First-principles data

According to RS-DDH, CaCs2O8S2 in R-3m has a calculated band gap of 9.3 eV.
According to HSE06, AlO4P in I-4 has a calculated band gap of 7.7 eV. Experimentally, AlO4P (phase not stated) has an optical gap of 8.1 eV.
According to HSE06, RhRuTa in P6_3/mmc has a calculated band gap of 0.0 eV.
According to DD-r2SCANH, LaSF in Pnma has a calculated band gap of 4.9 eV. Experimentally, LaSF (tetragonal, PbFCl type, P4/nmm) has an optical gap of 3.0 eV (diffuse reflectance).
According to HSE06, LaOsSi3 in I4mm (-3% biaxial strain in the (001) plane) has a calculated band gap of 0.0 eV.
At the HSE06 level, CdCl6KSb in P312 shows a calculated band gap of 4.3 eV.
According to PBE0, zinc-blende AlN (-0.75% uniaxial strain along [111]) has a calculated band gap of 5.2 eV. As measured, unstrained AlN (zinc blende, F-43m) has a band gap of 5.34 eV (indirect).
According to HSE06, Al2CuPdZr2 in C2/m has a calculated band gap of 0.0 eV.
According to HSE06, Hf4VRu in P4/mmm (remark: not the ground state) has a calculated band gap of 0.0 eV.
At the PBEsol level, CSSc2 in P6_3/mmc shows a calculated band gap of 0.0 eV.
According to HSE12s, Cd5Ni4Pd2Zn in I4/mmm (at 3 GPa) has a calculated band gap of 0.0 eV.
According to DD-r2SCANH, BiClS2Sr in C2/m has a calculated band gap of 3.2 eV.
According to PBEsol, MoPt6Zn in P4/mmm (on the lattice of MgMoPt6) has a calculated band gap of 0.0 eV.
At the OFR2 level, BaP in P-6m2 (on the lattice of CaP) shows a calculated band gap of 0.0 eV.
According to vdW-DF2, 27R-SiC in R3m (+1.6% biaxial strain in the (0001) plane) has a calculated band gap of 2.4 eV. Measurements on unstrained SiC (4H, P63mc) find a band gap of 3.26 eV (below 5 K).
According to HSEsol, Co2Si3 in P-3m1 has a calculated band gap of 0.0 eV.
At the r2SCAN level, wurtzite MgSe in P63mc (-1% biaxial strain in the (0001) plane) shows a calculated band gap of 3.4 eV. Experiment gives unstrained MgSe (zincblende, F-43m) a band gap of 4.0 eV.
According to DD-r2SCANH, C5Si3Ti2 in P3m1 has a calculated band gap of 2.0 eV.
At the HSE06+D3(BJ) level, P2STe2 in R-3m shows a calculated band gap of 0.6 eV.
According to HSE06, AgCs3K2Sb2 in R-3m has a calculated band gap of 1.6 eV.
At the PBEsol level, Cs2N2Te in R-3m shows a calculated band gap of 1.2 eV.
At the HSE06@PBE level, LaLuO3 in P3m1 (at 6 GPa) shows a calculated band gap of 6.1 eV. When LaLuO3 (Pnma) is measured, the optical gap is 5.6 eV (at an unstated temperature, on a single crystal).
According to vdW-DF-cx, AgK2Sb in Cmcm has a calculated band gap of 1.2 eV.
At the GW (G0W0 from r2SCAN) level, AsGaSSe3 in P1 shows a calculated band gap of 1.7 eV.
At the r2SCAN level, MgCu2GeTeSe3 in Cm shows a calculated band gap of 0.4 eV.
At the LDA level, Al2BaO4 in Ama2 shows a calculated band gap of 3.8 eV. In the lab, Al2BaO4 (P63) shows a band gap of 5.8 eV (approximate).
At the rSCAN level, TaNb5C3 in R3 shows a calculated band gap of 0.0 eV.
At the rVV10 level, O2Zr in R-3m shows a calculated band gap of 3.8 eV. Measurements on O2Zr (phase not stated) find a band gap of 5.8 eV (indirect).
According to HSE06, Cd3MgTe4 in P3m1 (+2% uniaxial strain along [1-100]) has a calculated band gap of 1.8 eV.
According to LDA, stannite Cu2CdSiTe4 in I-42m (-1% uniaxial strain along [100]) has a calculated band gap of 0.3 eV.
At the HSEsol level, orthorhombic OsB2 in Pmmn (-2% biaxial strain in the (001) plane) shows a calculated band gap of 0.0 eV. As measured, unstrained OsB2 (orthorhombic, Pmmn) has a band gap of 0 eV (metallic, no gap).
At the LDA level, As2Ga3P2Sb in P3m1 (at 4 GPa) shows a calculated band gap of 0.0 eV.